Compound  Space group  System  Functional  Remark  Highest Γ-point phonon frequency [cm⁻¹]  measured
NaScCdCl6  P3, trigonal  -  r²SCAN  without LO-TO splitting  300  -
LaCu4In  F-43m, cubic  -  GGA-PBEsol  without LO-TO splitting  228  -
YC  Cmcm, orthorhombic  with the lattice vectors of YB  MACE-MPA-0 (machine-learned potential)  without LO-TO splitting  586  -
ordered Mg0.25Cd0.25Zn0.5  I4/mmm, tetragonal  with the lattice vectors of MgAuZn2  GGA-PBEsol  without LO-TO splitting  276  -
LaScS2  R3m  -  GGA-PBEsol  without LO-TO splitting  320  -
delafossite PdCoO2  R-3m  +1.2% biaxial strain in the (0001) plane  HSE  without LO-TO splitting  747  unstrained PdCoO2 (delafossite, R-3m): highest zone-centre phonon = 730 cm⁻¹ (single crystal)
rocksalt InN  -  -2.4% equibiaxial strain in (110)  optB88-vdW  without LO-TO splitting  325  InN (F-43m): highest zone-centre phonon = 457 cm⁻¹ (film, Raman scattering)
NaBiSe2  R-3m, rhombohedral  with the lattice vectors of NaErSe2  GGA-PBEsol  without LO-TO splitting  181  -